Relaxed structures from a DFT study of P on O's site in SrBi2Ta2O9 (Cmc21)

They can include metastable forms and reference structures, such as a clean host or a free molecule. Learned potentials proposed many of the starting structures, and made any amorphous part.

A periodic cell (Bi16O71PSr8Ta16, charge +4, net moment 1 μB), relaxed in HSE06 with forces of up to 0.13 eV/Å left:
112
Lattice="0 0 -11.1166 0 11.1055 -5.5583 12.5713 -2.7764 0" pbc="T T T"
O 10.508 8.367 -15.455
O 1.706 8.365 -15.41
O 6.314 8.423 -15.068
O 8.62 4.49 -14.179
O 12.531 3.969 -14.082
O 3.929 7.26 -14.105
Ta 10.488 4.153 -14
Sr 12.515 6.869 -14
Ta 2.067 6.964 -13.996
Bi 7.555 6.758 -13.503
Bi 5.047 9.52 -13.496
Bi 5.036 4.009 -13.429
O 10.504 2.707 -12.702
O 2.004 5.523 -12.7
O 10.438 8.259 -12.705
O 1.693 2.739 -12.637
O 10.822 5.505 -12.642
O 1.682 8.309 -12.646
O 6.242 2.545 -12.397
O 6.331 5.422 -12.325
O 6.253 8.141 -12.341
O 3.922 3.866 -11.499
O 8.663 0.959 -11.396
Sr 12.552 -1.38 -11.268
Sr 12.556 4.132 -11.254
O 12.565 7.193 -11.336
O 3.931 9.301 -11.33
Bi 5.03 1.2 -11.194
Ta 10.481 1.364 -11.21
Ta 2.107 4.181 -11.228
O 0.017 4.351 -11.22
O 8.645 6.417 -11.212
Ta 10.506 6.916 -11.205
Ta 2.1 9.73 -11.249
Bi 7.505 -1.29 -10.835
Bi 4.99 7.147 -10.802
Bi 7.557 4.535 -10.652
O 2.228 0.068 -9.906
O 10.453 2.818 -9.918
O 2.157 5.597 -9.909
O 10.936 5.572 -9.862
O 1.686 8.37 -9.874
O 10.467 8.361 -9.915
O 10.871 -0.012 -9.842
O 1.855 2.779 -9.827
O 6.256 0.056 -9.725
O 5.76 2.668 -9.634
O 6.213 8.44 -9.6
O 6.216 5.689 -9.504
O 8.6 -1.039 -8.51
O 0.072 1.103 -8.498
Ta 1.911 1.372 -8.451
Sr 12.568 1.422 -8.457
O 8.653 4.629 -8.547
O 0.011 6.696 -8.537
Ta 1.962 7.026 -8.467
O 3.917 7.318 -8.462
Ta 10.419 -1.397 -8.443
P 4.901 2.425 -8.357
Ta 10.469 4.192 -8.447
Sr 12.554 6.993 -8.438
Bi 7.708 0.959 -7.962
Bi 4.957 9.395 -7.984
Bi 4.534 5.026 -7.793
Bi 7.618 6.8 -7.847
O 2.225 -0.036 -7.165
O 5.907 2.331 -7.181
O 10.499 2.731 -7.168
O 2.086 5.522 -7.181
O 10.913 -0.072 -7.115
O 1.799 2.722 -7.083
O 10.917 5.527 -7.084
O 1.661 8.324 -7.074
O 10.523 8.293 -7.146
O 6.399 -0.272 -6.846
O 6.294 8.267 -6.757
O 6.305 5.516 -6.734
O 8.662 0.978 -5.912
O 3.935 4.09 -5.817
O 0 4.366 -5.787
O 8.659 6.6 -5.814
O 3.933 9.358 -5.792
Ta 10.506 1.373 -5.689
Ta 10.521 6.927 -5.667
O 0.017 9.981 -5.676
Sr 12.558 -1.389 -5.609
Sr 12.56 4.148 -5.641
Ta 2.064 4.171 -5.635
Ta 2.093 9.711 -5.639
Bi 7.524 -1.272 -5.137
Bi 7.576 4.361 -5.065
Bi 5.023 7.139 -5.03
Bi 4.954 1.492 -4.935
O 2.1 0.045 -4.378
O 10.473 2.784 -4.379
O 1.994 5.614 -4.355
O 10.855 0.02 -4.319
O 1.768 2.809 -4.308
O 10.841 5.563 -4.317
O 6.286 2.878 -4.098
O 6.318 0.11 -4.019
O 6.347 5.708 -3.961
O 0.023 1.174 -2.992
O 3.954 1.689 -2.963
Ta 10.467 -1.359 -2.884
O 8.63 -1.004 -2.945
Ta 2.049 1.392 -2.858
Sr 12.57 1.409 -2.868
Bi 7.645 1.192 -2.418
O 2.071 -0.043 -1.576
O 10.906 -0.032 -1.532
O 6.323 -0.128 -1.294

A periodic cell (Bi16O71PSr8Ta16, charge +3), relaxed in HSE06:
112
Lattice="0 0 -11.1166 0 11.1055 -5.5583 12.5713 -2.7764 0" pbc="T T T"
O 10.534 8.371 -15.46
O 1.695 8.363 -15.416
O 6.297 8.441 -15.086
O 12.542 3.95 -14.085
O 8.641 4.513 -14.09
O 3.923 7.267 -14.119
Ta 10.496 4.154 -13.989
Sr 12.526 6.889 -14.002
Ta 2.062 6.961 -14
Bi 5.035 4.002 -13.458
Bi 7.569 6.727 -13.458
Bi 5.044 9.504 -13.489
O 10.52 2.699 -12.699
O 2.018 5.526 -12.698
O 1.673 8.312 -12.656
O 10.425 8.261 -12.714
O 1.689 2.74 -12.644
O 10.859 5.507 -12.636
O 6.239 2.544 -12.421
O 6.322 5.397 -12.321
O 6.249 8.138 -12.339
O 3.921 3.835 -11.509
O 8.666 0.952 -11.37
O 12.558 7.23 -11.368
Sr 12.566 -1.378 -11.258
Sr 12.552 4.119 -11.255
O 3.902 9.281 -11.315
Ta 10.483 1.356 -11.21
Ta 2.112 4.173 -11.231
O 0.023 4.348 -11.223
O 8.646 6.417 -11.238
Ta 10.499 6.913 -11.211
Ta 2.07 9.72 -11.241
Bi 5.047 1.25 -11.116
Bi 7.52 -1.28 -10.811
Bi 4.952 7.169 -10.768
Bi 7.495 4.489 -10.622
O 2.222 0.056 -9.911
O 10.455 2.813 -9.924
O 2.16 5.598 -9.909
O 10.935 5.586 -9.866
O 1.584 8.377 -9.898
O 10.466 8.363 -9.921
O 10.887 -0.009 -9.841
O 1.849 2.783 -9.838
O 6.279 0.054 -9.681
O 5.843 2.704 -9.651
O 6.213 8.462 -9.612
O 6.211 5.71 -9.472
O 12.56 3.917 -8.563
O 8.668 4.619 -8.573
O 3.821 7.509 -8.645
O 8.608 -1.048 -8.545
O 0.096 1.113 -8.493
Ta 1.954 1.373 -8.45
Sr 0.001 4.19 -8.455
Ta 10.484 4.185 -8.454
Ta 1.963 7.026 -8.479
Ta 10.421 -1.392 -8.445
P 4.888 2.561 -8.369
Sr 12.548 6.996 -8.436
Bi 7.653 0.992 -7.961
Bi 4.966 9.413 -7.996
Bi 7.646 6.761 -7.843
Bi 4.593 5.035 -7.687
O 2.238 -0.031 -7.16
O 5.923 2.284 -7.19
O 10.499 2.733 -7.164
O 2.028 5.544 -7.163
O 10.898 -0.069 -7.108
O 1.793 2.737 -7.091
O 10.913 5.523 -7.082
O 1.641 8.322 -7.081
O 10.52 8.285 -7.148
O 6.397 -0.293 -6.832
O 6.256 8.187 -6.794
O 6.475 5.362 -6.721
O 8.644 1.004 -5.898
O 12.554 1.583 -5.767
O 3.922 4.01 -5.77
O 8.676 6.611 -5.789
O 3.925 9.311 -5.795
Ta 10.483 1.377 -5.684
Ta 10.533 6.928 -5.663
O 0.022 9.983 -5.686
Sr 12.551 -1.378 -5.616
Sr 12.561 4.14 -5.647
Ta 2.05 4.17 -5.641
Ta 2.096 9.704 -5.65
Bi 7.527 -1.278 -5.148
Bi 7.634 4.363 -5.055
Bi 4.971 1.511 -4.987
Bi 5.031 7.13 -5.031
O 2.086 0.041 -4.375
O 10.451 2.796 -4.374
O 2.004 5.611 -4.356
O 10.836 0.024 -4.313
O 1.729 2.81 -4.311
O 10.851 5.563 -4.309
O 6.297 2.884 -4.119
O 6.327 0.119 -4.023
O 6.373 5.697 -3.96
O 0.013 1.171 -2.984
O 3.937 1.719 -3.003
Ta 10.465 -1.365 -2.883
O 8.628 -1.017 -2.931
Ta 2.053 1.394 -2.87
Sr 12.566 1.399 -2.867
Bi 7.628 1.171 -2.422
O 2.089 -0.042 -1.579
O 10.903 -0.038 -1.527
O 6.331 -0.126 -1.255

A periodic cell (Bi16O71PSr8Ta16, charge +2, net moment 1 μB), relaxed in HSE06 with forces of up to 0.13 eV/Å left:
112
Lattice="0 0 -11.1166 0 11.1055 -5.5583 12.5713 -2.7764 0" pbc="T T T"
O 10.456 8.388 -15.48
O 1.712 8.349 -15.436
O 6.263 8.576 -15.271
O 3.945 7.269 -14.182
O 0.028 6.714 -14.128
Ta 10.461 4.161 -13.989
O 8.649 4.518 -13.974
Sr 12.53 6.884 -14.011
Ta 2.053 6.952 -14.03
Bi 5.127 4.174 -13.69
Bi 7.656 6.725 -13.409
Bi 5.027 9.428 -13.363
O 10.58 2.712 -12.7
O 2.078 5.474 -12.738
O 10.454 8.277 -12.723
O 1.705 2.717 -12.649
O 10.908 5.506 -12.643
O 1.7 8.252 -12.642
O 6.272 2.684 -12.497
O 6.337 5.403 -12.365
O 6.329 8.136 -12.292
O 8.652 1.085 -11.352
O 3.929 3.784 -11.41
O 8.655 6.561 -11.399
O 3.906 9.36 -11.359
Sr 12.541 -1.405 -11.287
Ta 2.067 4.179 -11.254
O 12.534 7.157 -11.272
Ta 10.476 1.362 -11.216
Sr 12.548 4.136 -11.219
O 0.05 4.348 -11.235
Ta 10.511 6.937 -11.232
Ta 2.057 9.7 -11.233
Bi 7.607 -1.637 -11.103
Bi 4.939 1.865 -11.078
Bi 7.563 4.327 -10.737
Bi 5.04 7.082 -10.653
O 2.092 0.025 -9.953
O 10.853 0.009 -9.857
O 1.798 2.76 -9.857
O 10.503 2.816 -9.923
O 2.136 5.6 -9.944
O 10.85 5.58 -9.862
O 1.666 8.342 -9.874
O 10.443 8.374 -9.921
O 6.173 2.998 -9.752
O 6.385 5.736 -9.601
O 6.213 8.493 -9.575
O 5.453 0.591 -8.93
O 12.516 -1.665 -8.562
O 8.635 4.545 -8.558
Ta 10.345 -1.361 -8.455
O 8.547 -1.005 -8.52
Ta 1.823 1.326 -8.5
Sr 12.558 1.419 -8.458
O 12.565 3.929 -8.523
Ta 10.488 4.179 -8.455
Ta 2.077 6.962 -8.457
O 3.921 7.384 -8.54
Sr 12.562 6.956 -8.446
P 4.354 1.432 -8.14
Bi 7.66 6.7 -8
Bi 5.105 4.012 -7.863
Bi 4.999 9.543 -7.947
Bi 7.603 1.162 -7.778
O 1.918 -0.121 -7.173
O 10.482 2.723 -7.159
O 2.08 5.481 -7.187
O 10.885 -0.054 -7.107
O 1.766 2.693 -7.118
O 10.832 5.522 -7.075
O 1.65 8.281 -7.09
O 10.579 8.301 -7.147
O 6.359 8.259 -6.856
O 6.424 5.499 -6.756
O 6.354 -0.198 -6.659
O 6.539 2.812 -6.704
O 8.664 1.006 -5.853
O 3.907 9.279 -5.855
O 12.568 1.581 -5.77
O 3.971 3.85 -5.782
O 8.629 6.83 -5.82
Ta 10.527 1.377 -5.68
Ta 2.124 4.15 -5.695
Sr 12.559 4.141 -5.668
Ta 10.506 6.941 -5.657
O 12.564 7.163 -5.711
Ta 2.088 9.687 -5.7
Sr 12.557 -1.401 -5.642
Bi 7.565 4.353 -5.232
Bi 7.54 -1.25 -5.097
Bi 4.991 7.131 -5.104
Bi 5.087 1.571 -5.04
O 2.075 0.031 -4.391
O 10.476 2.801 -4.368
O 2.088 5.578 -4.4
O 10.836 0.021 -4.309
O 1.722 2.796 -4.337
O 10.807 5.565 -4.31
O 6.324 2.988 -4.029
O 6.283 5.673 -3.991
O 6.339 0.131 -3.923
O 0.009 1.173 -2.998
O 3.947 1.711 -3.044
Ta 10.495 -1.377 -2.886
Ta 2.086 1.404 -2.909
Sr 0.009 4.173 -2.902
O 8.638 -1.056 -2.839
Bi 7.626 1.153 -2.298
O 2.079 -0.067 -1.621
O 10.897 -0.018 -1.526
O 6.361 -0.151 -1.09

A periodic cell (Bi16O71PSr8Ta16, charge +1), relaxed in HSE06 with forces of up to 0.20 eV/Å left:
112
Lattice="0 0 -11.1166 0 11.1055 -5.5583 12.5713 -2.7764 0" pbc="T T T"
O 10.481 8.393 -15.504
O 1.691 8.347 -15.44
O 6.275 8.585 -15.272
O 3.932 7.292 -14.184
O 0.009 6.703 -14.113
Ta 10.475 4.167 -13.991
O 8.658 4.562 -14.017
Sr 12.535 6.901 -14.013
Ta 2.074 6.957 -14.026
Bi 5.106 4.101 -13.648
Bi 7.627 6.73 -13.445
Bi 5.058 9.518 -13.373
O 1.675 2.728 -12.655
O 10.511 2.7 -12.724
O 2.088 5.482 -12.745
O 10.466 8.266 -12.744
O 10.91 5.503 -12.641
O 1.689 8.26 -12.642
O 6.246 2.673 -12.447
O 6.332 5.407 -12.366
O 6.315 8.15 -12.303
O 3.911 3.786 -11.366
O 8.65 6.549 -11.408
O 3.902 9.398 -11.379
Sr 12.547 -1.414 -11.274
O 8.653 1.02 -11.345
Ta 2.05 4.17 -11.253
O 0.023 4.399 -11.275
Ta 10.471 1.364 -11.224
Sr 12.556 4.153 -11.215
Ta 10.499 6.944 -11.233
O 12.517 7.148 -11.233
Ta 2.055 9.71 -11.242
Bi 7.627 -1.607 -11.089
Bi 4.914 1.842 -10.921
Bi 7.588 4.358 -10.752
Bi 5.067 7.098 -10.7
O 2.09 0.021 -9.961
O 10.875 0.024 -9.859
O 1.721 2.778 -9.88
O 10.472 2.824 -9.942
O 2.111 5.6 -9.943
O 10.828 5.583 -9.861
O 1.676 8.347 -9.877
O 10.414 8.393 -9.945
O 6.217 3.036 -9.706
O 6.405 5.762 -9.633
O 6.217 8.493 -9.571
O 5.558 0.588 -8.957
O 12.535 -1.65 -8.582
O 8.567 -1.023 -8.589
Ta 10.367 -1.363 -8.47
Ta 1.874 1.333 -8.503
Sr 12.56 1.414 -8.455
O 12.551 3.926 -8.534
Ta 10.484 4.174 -8.459
O 8.63 4.553 -8.548
Sr 12.562 6.946 -8.453
Ta 2.093 6.96 -8.464
O 3.919 7.379 -8.533
P 4.362 1.391 -8.114
Bi 7.641 6.692 -7.981
Bi 5.012 9.563 -7.951
Bi 5.068 3.949 -7.931
Bi 7.602 1.185 -7.793
O 1.839 -0.123 -7.167
O 10.469 2.705 -7.178
O 2.087 5.48 -7.182
O 10.554 8.278 -7.168
O 10.868 -0.063 -7.106
O 1.777 2.699 -7.13
O 10.841 5.508 -7.074
O 1.643 8.275 -7.096
O 6.35 8.261 -6.841
O 6.521 2.783 -6.702
O 6.399 5.502 -6.745
O 6.391 -0.185 -6.636
O 3.903 9.285 -5.859
O 8.66 1.015 -5.828
O 12.566 1.579 -5.79
O 3.956 3.793 -5.755
O 8.637 6.777 -5.792
Sr 12.558 -1.407 -5.655
Ta 10.52 1.378 -5.679
Ta 2.121 4.147 -5.69
Sr 12.563 4.139 -5.669
Ta 10.509 6.931 -5.665
O 12.567 7.167 -5.736
Ta 2.084 9.683 -5.707
Bi 7.558 4.373 -5.212
Bi 7.564 -1.231 -5.05
Bi 5.091 1.589 -5.144
Bi 5.016 7.132 -5.124
O 2.083 0.044 -4.397
O 10.483 2.816 -4.388
O 2.076 5.581 -4.402
O 10.842 0.027 -4.309
O 1.688 2.799 -4.338
O 10.837 5.572 -4.315
O 6.322 2.996 -4.028
O 6.284 5.694 -3.983
O 6.341 0.12 -3.902
O 12.565 -1.625 -3.006
O 3.926 1.76 -3.025
Ta 10.506 -1.377 -2.883
Ta 2.097 1.408 -2.914
Sr 0.006 4.178 -2.897
O 8.646 -1.036 -2.836
Bi 7.589 1.174 -2.291
O 2.077 -0.065 -1.626
O 10.912 -0.03 -1.521
O 6.365 -0.174 -1.087

A periodic cell (Bi16O71PSr8Ta16, net moment 1 μB), relaxed in HSE06 with forces of up to 0.19 eV/Å left:
112
Lattice="0 0 -11.1166 0 11.1055 -5.5583 12.5713 -2.7764 0" pbc="T T T"
O 10.431 8.386 -15.497
O 1.693 8.36 -15.436
O 6.346 8.405 -15.161
O 12.566 3.939 -14.12
O 3.916 7.268 -14.137
Ta 10.459 4.175 -14.004
O 8.641 4.533 -14.023
Sr 12.532 6.894 -14.008
Ta 2.079 6.957 -14.029
Bi 5.067 4.043 -13.506
Bi 7.552 6.743 -13.479
Bi 5.048 9.563 -13.453
O 1.692 2.732 -12.652
O 10.531 2.714 -12.721
O 2.06 5.486 -12.733
O 10.465 8.278 -12.727
O 10.885 5.512 -12.639
O 1.671 8.274 -12.647
O 6.298 2.653 -12.383
O 6.292 5.429 -12.331
O 6.305 8.173 -12.297
O 3.897 9.455 -11.455
O 8.664 1.032 -11.406
O 3.928 3.813 -11.38
O 8.637 6.575 -11.369
Sr 12.541 -1.404 -11.289
Ta 2.105 4.169 -11.257
O 0.012 4.38 -11.263
Ta 2.052 9.712 -11.254
Ta 10.488 1.378 -11.234
Sr 12.558 4.147 -11.223
Ta 10.475 6.932 -11.231
O 12.52 7.142 -11.247
Bi 5.188 1.552 -10.864
Bi 7.55 -1.269 -10.758
Bi 7.591 4.379 -10.671
Bi 5.084 7.093 -10.712
O 2.026 0.046 -9.95
O 10.85 0.022 -9.865
O 1.73 2.787 -9.858
O 10.468 2.822 -9.934
O 2.108 5.599 -9.941
O 10.83 5.577 -9.863
O 1.699 8.355 -9.883
O 10.438 8.391 -9.94
O 6.387 0.114 -9.664
O 6.321 2.918 -9.614
O 6.365 5.746 -9.593
O 6.23 8.504 -9.577
O 12.488 -1.661 -8.597
O 8.589 -1.011 -8.556
Ta 10.404 -1.366 -8.452
Ta 1.833 1.378 -8.492
Sr 12.531 1.456 -8.468
O 12.56 3.948 -8.54
O 8.629 4.549 -8.539
Sr 12.562 6.943 -8.453
Ta 2.095 6.962 -8.464
O 3.922 7.353 -8.535
Ta 10.473 4.189 -8.447
P 4.282 1.351 -8.086
Bi 5.014 9.543 -7.954
Bi 7.514 1.2 -7.915
Bi 5.026 3.923 -7.886
Bi 7.565 6.793 -7.876
O 1.828 -0.072 -7.154
O 10.474 2.712 -7.175
O 2.072 5.489 -7.186
O 10.495 8.283 -7.172
O 10.889 -0.051 -7.101
O 1.617 2.729 -7.109
O 10.864 5.511 -7.08
O 1.676 8.293 -7.088
O 6.407 -0.213 -6.754
O 6.278 8.278 -6.802
O 6.451 2.813 -6.656
O 6.327 5.532 -6.693
O 8.657 0.992 -5.815
O 12.556 1.637 -5.758
O 3.898 3.789 -5.821
O 8.644 6.636 -5.819
O 3.917 9.393 -5.796
Ta 10.48 1.381 -5.679
Ta 2.055 4.155 -5.691
Sr 12.557 4.161 -5.663
Ta 10.488 6.943 -5.667
O 12.544 7.177 -5.747
Ta 2.089 9.703 -5.692
Sr 12.538 -1.424 -5.633
Bi 7.565 -1.246 -5.158
Bi 7.524 4.337 -5.203
Bi 5.077 1.589 -5.095
Bi 5.071 7.099 -5.137
O 2.068 0.039 -4.388
O 10.445 2.82 -4.383
O 2.073 5.585 -4.393
O 10.876 0.035 -4.313
O 1.673 2.801 -4.327
O 10.837 5.582 -4.31
O 6.347 0.13 -4.018
O 6.302 2.927 -3.972
O 6.263 5.637 -3.966
O 3.924 1.733 -3.067
O 12.565 -1.631 -2.985
Ta 10.483 -1.368 -2.894
O 8.647 -0.976 -2.937
Ta 2.078 1.402 -2.912
Sr 0 4.194 -2.89
Bi 7.606 1.189 -2.411
O 2.068 -0.051 -1.617
O 10.907 -0.031 -1.533
O 6.294 -0.064 -1.245

A periodic cell (Bi16O71PSr8Ta16, charge -1), relaxed in HSE06 with forces of up to 0.13 eV/Å left:
112
Lattice="0 0 -11.1166 0 11.1055 -5.5583 12.5713 -2.7764 0" pbc="T T T"
O 10.421 8.386 -15.498
O 1.685 8.361 -15.431
O 6.35 8.399 -15.179
O 12.563 3.929 -14.113
O 3.909 7.289 -14.138
Ta 10.46 4.18 -14.003
O 8.644 4.544 -14.021
Sr 12.536 6.91 -14.011
Ta 2.083 6.957 -14.023
Bi 5.083 3.984 -13.51
Bi 7.532 6.765 -13.497
Bi 5.054 9.593 -13.48
O 10.512 2.714 -12.725
O 2.071 5.485 -12.727
O 10.497 8.276 -12.727
O 1.685 2.733 -12.642
O 10.894 5.511 -12.635
O 1.666 8.273 -12.64
O 6.376 2.727 -12.386
O 6.275 5.46 -12.321
O 6.293 8.19 -12.323
O 3.894 9.489 -11.484
O 8.662 1.026 -11.404
O 8.639 6.6 -11.395
Sr 12.546 -1.408 -11.267
O 12.567 1.617 -11.276
O 3.918 3.796 -11.319
Ta 2.052 9.717 -11.254
Ta 10.489 1.381 -11.233
Ta 2.102 4.164 -11.247
Sr 12.561 4.155 -11.21
Ta 10.47 6.93 -11.231
O 12.526 7.129 -11.22
Bi 7.57 -1.272 -10.803
Bi 5.059 1.528 -10.659
Bi 7.546 4.34 -10.746
Bi 5.099 7.09 -10.732
O 2.013 0.05 -9.953
O 10.847 0.031 -9.863
O 10.46 2.825 -9.935
O 2.082 5.601 -9.939
O 10.812 5.578 -9.859
O 1.723 8.361 -9.876
O 10.453 8.39 -9.947
O 1.696 2.799 -9.85
O 6.412 0.069 -9.667
O 6.333 2.941 -9.613
O 6.366 5.741 -9.616
O 6.242 8.502 -9.584
O 12.488 -1.655 -8.615
O 8.61 -0.996 -8.523
Ta 1.863 1.391 -8.464
Sr 12.534 1.461 -8.464
O 12.556 3.958 -8.543
O 8.624 4.546 -8.508
Ta 2.105 6.961 -8.46
O 3.927 7.309 -8.539
Ta 10.426 -1.364 -8.446
Ta 10.457 4.189 -8.445
Sr 12.565 6.935 -8.45
P 4.263 1.378 -8.14
Bi 5.06 9.562 -7.967
Bi 7.534 1.18 -7.942
Bi 5.014 3.911 -7.904
Bi 7.564 6.751 -7.898
O 1.788 -0.077 -7.157
O 10.478 2.707 -7.176
O 2.06 5.488 -7.179
O 10.497 8.277 -7.171
O 10.907 -0.049 -7.09
O 1.578 2.741 -7.094
O 10.866 5.509 -7.076
O 1.687 8.292 -7.082
O 6.392 -0.182 -6.761
O 6.273 8.242 -6.809
O 6.442 2.794 -6.659
O 6.329 5.513 -6.694
O 8.664 0.985 -5.823
O 3.888 3.783 -5.812
O 8.647 6.626 -5.82
O 3.924 9.402 -5.767
Ta 10.488 1.384 -5.675
O 12.55 1.657 -5.737
Ta 2.052 4.155 -5.684
Sr 12.561 4.171 -5.663
Ta 10.484 6.943 -5.667
O 12.543 7.174 -5.747
Ta 2.095 9.708 -5.683
Sr 12.539 -1.434 -5.623
Bi 5.07 1.578 -5.168
Bi 7.517 4.327 -5.203
Bi 5.075 7.1 -5.157
Bi 7.577 -1.219 -5.142
O 2.081 0.052 -4.393
O 10.433 2.827 -4.383
O 2.075 5.59 -4.389
O 10.885 0.04 -4.307
O 1.666 2.807 -4.316
O 10.842 5.584 -4.306
O 6.338 0.131 -4.029
O 6.29 2.922 -3.997
O 6.261 5.633 -3.968
O 12.569 -1.64 -2.984
O 8.662 -1.015 -2.987
O 3.92 1.75 -3.037
Ta 10.49 -1.372 -2.894
Ta 2.09 1.402 -2.907
Sr 0.001 4.194 -2.882
Bi 7.58 1.238 -2.379
O 2.069 -0.056 -1.617
O 10.904 -0.037 -1.529
O 6.379 -0.163 -1.299

A periodic cell (Bi16O71PSr8Ta16, charge +7), relaxed in DD-RSH-CAM with forces of up to 0.20 eV/Å left:
112
Lattice="0 0 -11.1166 0 11.1055 -5.5583 12.5713 -2.7764 0" pbc="T T T"
O 10.49 8.349 -15.457
O 1.712 8.328 -15.43
O 6.152 8.673 -15.218
O 8.666 4.521 -14.13
O 0.044 6.701 -14.096
O 3.934 7.421 -14.105
Ta 10.519 4.17 -13.983
Ta 2.015 6.921 -13.996
Sr 0.008 9.679 -13.988
Bi 4.797 9.303 -13.481
Bi 5.058 4.2 -13.407
Bi 7.613 6.843 -13.398
O 1.702 2.701 -12.651
O 10.587 2.715 -12.707
O 2.107 5.487 -12.699
O 10.497 8.25 -12.697
O 10.898 5.493 -12.644
O 1.688 8.268 -12.642
O 6.136 2.612 -12.392
O 6.206 8.189 -12.392
O 6.407 5.46 -12.314
Bi 4.611 1.387 -11.573
O 8.689 1.048 -11.424
O 3.933 3.681 -11.449
O 3.906 9.264 -11.374
O 0.06 4.318 -11.252
O 8.68 6.397 -11.265
O 12.56 7.133 -11.266
Sr 0.008 1.377 -11.209
Ta 10.519 1.362 -11.218
Ta 2.086 4.142 -11.211
Sr 0.011 6.886 -11.219
Ta 10.581 6.91 -11.193
Ta 2.069 9.68 -11.219
Bi 7.412 -1.426 -11.044
Bi 7.701 4.564 -10.653
Bi 5.057 7.161 -10.726
O 2.135 0.007 -9.896
O 10.849 0.004 -9.853
O 10.489 2.792 -9.918
O 10.936 5.546 -9.864
O 2.158 5.553 -9.906
O 1.714 8.317 -9.863
O 10.476 8.337 -9.917
O 5.859 0.968 -9.784
O 1.835 2.743 -9.845
O 6.245 8.456 -9.557
O 6.307 5.662 -9.538
O 8.715 4.675 -8.569
O 0.042 1.138 -8.529
Sr 0.026 4.156 -8.451
O 0.02 6.685 -8.53
Ta 10.501 -1.418 -8.434
O 8.67 -0.927 -8.399
Ta 1.964 1.355 -8.42
P 5.484 1.555 -8.431
Ta 10.552 4.18 -8.434
Ta 2.018 6.962 -8.441
O 3.953 7.301 -8.44
Sr 0.011 9.71 -8.427
O 6.034 2.972 -8.314
O 3.985 1.562 -8.244
Bi 4.858 9.313 -7.967
Bi 8.385 1.123 -7.949
Bi 4.755 4.691 -7.931
Bi 7.71 6.662 -7.859
O 6.204 0.699 -7.378
O 10.477 2.677 -7.191
O 2.053 5.501 -7.154
O 2.015 -0.097 -7.136
O 10.923 -0.044 -7.121
O 1.707 2.722 -7.082
O 10.927 5.49 -7.069
O 1.673 8.292 -7.096
O 10.538 8.27 -7.143
O 6.275 5.525 -6.771
O 6.323 8.299 -6.747
O 8.728 0.978 -5.92
O 3.974 3.939 -5.947
O 3.89 9.306 -5.868
O 8.686 6.564 -5.831
Sr 0.014 1.362 -5.659
Ta 2.14 4.145 -5.677
O 0.013 4.364 -5.719
O 0.002 9.935 -5.705
Ta 10.629 1.374 -5.607
Sr 0.034 6.916 -5.647
Ta 10.557 6.906 -5.639
Ta 2.057 9.687 -5.642
Bi 5.005 7.165 -5.091
Bi 7.601 4.466 -4.955
Bi 7.607 -1.206 -4.851
Bi 4.95 1.594 -4.798
O 2.101 -0.007 -4.358
O 10.519 2.798 -4.36
O 2.13 5.567 -4.353
O 10.86 -0.005 -4.303
O 1.819 2.772 -4.33
O 10.885 5.551 -4.301
O 6.329 0.201 -3.993
O 6.193 3.071 -4.006
O 6.403 5.877 -3.937
O 8.633 -1.074 -2.985
O 0.009 1.155 -3.021
Ta 10.527 -1.405 -2.859
Ta 1.991 1.368 -2.891
O 3.953 1.633 -2.897
Sr 0.037 4.157 -2.856
Bi 7.608 1.297 -2.211
O 2.042 -0.042 -1.573
O 10.901 -0.064 -1.536
O 6.254 -0.07 -1.176
